NbAl12 [Im-3] by r2SCAN → cell volume per atom 17.1 A^3/atom
Sc11Mg4Hf5As20 [I4/m, #87] by r2SCAN → cell volume per atom 20.4 A^3/atom
GdCuHg7Cd3Te4Se8 [P1, #1] by r2SCAN+rVV10 → cell volume per atom 30.4 A^3/atom
Ba2LaTh2Sb3S2 [I4/mmm, #139] by r2SCAN+rVV10 → cell volume per atom 32.4 A^3/atom
Pt3Ge2 [Pnma] by LDA → cell volume per atom 15.6 A^3/atom; vs experimental value: volume = 15.83 Å³/atom (diffraction)
CuTaSe2 [P6_3mc, #186] by r2SCAN+rVV10 → cell volume per atom 18.4 A^3/atom
NbS2Br2 [C2/m, #12] by r2SCAN → cell volume per atom 25.9 A^3/atom
Y7H2O7F5 [C2/m, #12] by r2SCAN → cell volume per atom 13.0 A^3/atom
PdCu4ZnSb [P4/nmm, #129] by r2SCAN → cell volume per atom 14.1 A^3/atom
Rb2TiO2(OH)2 [C2/c] by HSE06 → cell volume per atom 17.3 A^3/atom
PdGe11O24 [C2/c, #15] by r2SCANh → cell volume per atom 9.1 A^3/atom
Ti3Os5Ge2 [P4/mbm] by r2SCAN → cell volume per atom 15.2 A^3/atom